Formula; Space group; Functional; Computed VBM–CBM gap [eV]; measured
barium silver antimonide BaAg2Sb2; P4/nmm; r2SCAN+rVV10; 0.00; -
LiGaGe-type LiBeSb; P63mc; HSE06+D3; 1.25; -
beryllium ruthenium oxide Be15RuO16; Cm; HSE06 hybrid DFT; 3.34; -
scheelite-type BaMoO4; I41/a; HSE06 hybrid DFT; 5.58; band gap 4.43 eV (Urbach fit of absorption edge)
calcite-type AlBO3; R-3c; QSGW; 11.05; -
Mg4ZnO5; C2/m; DD-RSH-CAM with spin-orbit coupling; 7.30; -
Ag8Cu8Zn8Sn7ReSe32; I-4; HSE06 hybrid DFT; 0.37; -
SrZrSe3; Pnma; HSE06 hybrid DFT; 0.76; -